Calculated properties

Within SevenNet-0 (machine-learned potential), the magnesium cadmium zinc telluride Mg3CdZn2Te6 (Pm, monoclinic) is found to have a volume per atom of 33.1 Å3/atom. the indium gallium arsenide In2GaAs3 (I-4m2, tetragonal) was studied in PET-MAD-S 1.6 (machine-learned potential), where its volume per atom equals 26.5 Å3/atom. Within LDA, intermetallic MgBi (P-6m2, hexagonal) (+2% (0001) biaxial strain) (remark: doubtful) is found to have a strain energy per atom of 0.792 meV atom⁻¹. Si5Ge3 (P-43m, cubic) (+2.4% (111) biaxial strain) was studied in PBE, where its a-axis lattice constant equals 5.640 Å, its mass per unit volume equals 3.319 g/cm^3, its mean NN distance equals 2.413 Å, its shortest bond length from Ge to its first coordination sphere equals 2.424 Å, its longest center-to-vertex distance in the Ge coordination polyhedron equals 2.462 Å and its perpendicular strain ε_⊥ along the (111) normal equals -0.833 %. Within MACE-MPA-0 (machine-learned potential), the silver manganese oxide AgMnO2 (Cmcm, orthorhombic) (+2% (001) biaxial strain) is found to have a volume per atom of 13.9 Å3/atom. Within LDA, the potassium yttrium zirconium oxide KYZr2O6 (Amm2, orthorhombic) (remark: doubtful) is found to have an effective mass of electrons of 1.19 m₀. Within PET-OMat-S+D3(BJ) (machine-learned potential), the lead titanium bromide PbTiBr6 (R3, rhombohedral) is found to have a lowest q = 0 optical phonon frequency ν_opt (minus sign if imaginary) of 28.28 cm^-1. Al3B3N4Sb2 (P3m1, trigonal) was studied in rev-vdW-DF2, where its density of states N(E) averaged over approximately E_F ± 0.4 eV equals 0.156 states/eV per atom. Zn2SSe (P-4m2, tetragonal) was studied in PET-MAD-S 1.6 (machine-learned potential), where its formation energy from the elements equals -0.94 eV/atom. WZrS3Se (P3m1) (-2.4% biaxial strain in the (0001) plane) was studied in r²SCAN+D3(BJ), where its a-axis lattice constant equals 3.311 Å, its lattice parameter c equals 12.55 Å, its mass per unit volume equals 6.272 g/cm^3, its mean NN distance equals 2.489 Å, its shortest bond length from Se to its first coordination sphere equals 2.541 Å and its longest center-to-vertex distance in the Se coordination polyhedron equals 2.541 Å. PbCaHf2O6 (P4/mmm) (at 1.5 GPa) was studied in PBEsol, where its harmonic mean of the directional hole effective masses equals 0.514 m₀. Within r2SCAN, the iridium silicide Ir2Si (P6_3/mmc, hexagonal) is found to have a density of states N(E) averaged over approximately E_F ± 0.2 eV of 0.470 states/eV per atom. Within r2SCAN, D023 hafnium trialuminide (P = 10 GPa) is found to have an a-axis lattice constant of 3.879 Å, a lattice parameter c of 16.61 Å, a mass per unit volume of 6.898 g/cm^3, a mean NN distance of 2.744 Å, a shortest bond length from Hf to its first coordination sphere of 2.745 Å and a longest center-to-vertex distance in the Hf coordination polyhedron of 2.906 Å. Measurements on HfAl3 (I4/mmm) at ambient pressure find a = 3.988, c = 17.14 Å (powder X-ray diffraction) and a density of 6.31 g/cm³ (X-ray). ScIn2GaO6 (P-6m2) was studied in PBE, where its C33 equals 243.3 GPa, its C44 equals 72.50 GPa, its Poisson's ratio (Voigt–Reuss–Hill average) equals 0.322, its longitudinal wave speed c_L in a polycrystal equals 6.488 km/s, its transverse acoustic velocity v_T in polycrystalline form equals 3.327 km/s and its Θ_D (elastic) equals 477.0 K. Within MACE-MPA-0 (machine-learned potential), delafossite AuAlO2 (R-3m, rhombohedral) (input structure in space group C2/m) is found to have a formation energy from the elements of -2.00 eV/atom. Within PBEsol, Hf2CSi (Pmmn, orthorhombic) (P = 3 GPa) is found to have a density of states N(E) averaged over approximately E_F ± 0.2 eV of 0.248 states/eV per atom. Within LDA, the ruthenium manganese selenide RuMnSe4 (Cmmm, orthorhombic) (remark: doubtful: it includes the strain energy of another functional's geometry) is found to have a formation energy from the elements of -0.11 eV/atom. Ba2Mn2Sb3Bi (I4mm, tetragonal) (-1.5% (001) biaxial strain) was studied in PET-OMat-S (machine-learned potential), where its strain energy per atom equals 2.347 meV atom⁻¹ and its ⟨σ_∥⟩ (tension positive) equals -0.831 GPa. Sr2Zr2Se3Te3 (Amm2, orthorhombic) was studied in rev-vdW-DF2, where its formation energy from the elements equals -1.28 eV/atom. Within rSCAN, the indium gallium aluminum oxide In2GaAlO6 (P-6m2, hexagonal) (remark: doubtful: it includes the strain energy of another functional's geometry) is found to have a formation energy from the elements of -2.31 eV/atom. Y2NiSiO6 (P4/mmm, tetragonal) was studied in PET-OMat-S (machine-learned potential), where its volume per atom equals 10.4 Å3/atom. Within LDA, the scandium indium nitride Sc3InN4 (Pm-3m, cubic) is found to have a mass per unit volume of 5.620 g/cm^3, a mean NN distance of 2.243 Å, an a-axis lattice constant of 4.487 Å and an average In-site bond length (6 nearest neighbors) of 2.243 Å. Within HSE06@PBE, SnGeSi4N8 (Pm, monoclinic) is found to have a calculated direct band gap of 4.265 eV. Within PET-OMat-S+D3(BJ) (machine-learned potential), HfZr3SSe7 (P3m1) is found to have an incompressibility of 41 GPa. the iron cobalt sulfide Fe3Co3S8 (R-3m, rhombohedral) (+1.5% (0001) biaxial strain) was studied in LDA, where its density of states N(E) averaged over approximately E_F ± 0.4 eV equals 0.905 states/eV per atom, its spin polarization near the Fermi level equals -31.16 % and its maximum atom-resolved spin moment equals 1.411 μ_B. Within Stillinger-Weber (force field), Zn3SeTe2 (P3m1, trigonal) (-1% (0001) biaxial strain) is found to have a volume per atom of 26.1 Å3/atom. Within PET-OMat-S (machine-learned potential), the aluminum niobium arsenide Al3Nb3As8 (P-6, hexagonal) (remark: without LO-TO splitting) is found to have a maximum zone-center phonon frequency (no LO-TO splitting) of 346 cm^-1. the copper nickel vanadium oxide CuNiVO4 (Cmcm, orthorhombic) was studied in PBE+U, where its formation energy from the elements equals -1.67 eV/atom. Within LDA, TlAl2CAs (P4mm, tetragonal) is found to have a lowest q = 0 optical phonon frequency ν_opt (minus sign if imaginary) of 65.05 cm^-1. Within rSCAN, intermetallic InGa (Pm-3m, cubic) (remark: doubtful: it includes the strain energy of another functional's geometry) is found to have a formation energy from the elements of 0.11 eV/atom. SnSiSe4 (C2) (+1% biaxial strain in the (001) plane) was studied in PBEsol, where its calculated bandgap equals 0.92 eV. NiPt (R-3m) (+2.4% uniaxial strain along [0001]) was studied in PBEsol, where its mean transverse strain ε_trans equals -0.551 %.